rVV10 predicts that monoclinic Hf2TiS5Se (Cm, no. 8) has a volume of 22.3 Å^3/atom.
r2SCAN+D3(BJ) predicts that CBiO3 (R-3m) has a volume of 13.5 Å^3/atom.
PBEsol+SOC gives cubic VW (Pm-3m, no. 221) a volume of 14.1 Å^3/atom.
HSE06 hybrid DFT predicts that tetragonal Sr2EuCaMg2 (I4/mmm, no. 139) (remark: not the ground state) has a volume of 40.9 Å^3/atom.
r2SCAN+rVV10 gives trigonal Mg3Pb2HgS6 (P3m1, no. 156) a volume of 26.6 Å^3/atom.
DFT-LDA predicts that MgGa2SeSTe2 (P1) has a volume of 26.7 Å^3/atom.
DFT (PBEsol) gives monoclinic Pt8AgAu (P2/m, no. 10) a volume of 15.3 Å^3/atom.
DFT (PBEsol) gives orthorhombic InGa2N2As (Imm2, no. 44) (-1.5% biaxial strain in the (001) plane) a volume of 15.7 Å^3/atom.
r2SCAN meta-GGA gives tetragonal YCuAl5 (P4/mmm, no. 123) a volume of 17.7 Å^3/atom.
MEAM (force field) predicts that cubic Li (Im-3m, no. 229) (-1.2% uniaxial strain along [001]) has a volume of 22.0 Å^3/atom. As measured, unstrained Li (Im-3m) has a volume of 21.61 Å³/atom (293 K, diffraction).
rVV10 predicts that triclinic AgAs2F12 (P-1, no. 2) has a volume of 13.4 Å^3/atom.
DFT (PBEsol) gives tetragonal Sr4Mn4SnGe3 (I4mm, no. 107) (remark: not the ground state) a volume of 23.6 Å^3/atom.